With GGA-PBE, we obtain for Fe1 Mn1 Ni1 Pt1 (Pmmm) (+1.5% (001) biaxial strain) a cell length a of 3.713 Å, a unit-cell edge length b of 3.835 Å, a cell length c of 3.719 Å, a density of 11.43 g/cm^3, an average nearest-neighbour interatomic distance of 2.628 Å and a minimum distance from Ni to its nearest neighbors of 2.628 Å.
With r²SCAN, we obtain for diplatinum silicide (P6_3/mmc) a V/N of 15.0 Å^3/atom. Experimentally, Pt2Si (I4/mmm) has a volume of 15.49 Å³/atom (diffraction).
Calculations on CuAu-ordered In0.5Ga0.5P with RPBE yield a theoretical minimum direct band gap of 0.705 eV. As measured, In0.5Ga0.5P (alloy, F-43m) has a band gap of 1.98 eV.
With MACE-MPA-0 (machine-learned potential), we obtain for MnTe (P63/mmc) (at 0.5 GPa) a V/N of 23.5 Å^3/atom. Experimentally, MnTe (P63/mmc) at ambient pressure has a volume of 25.20 Å³/atom (diffraction).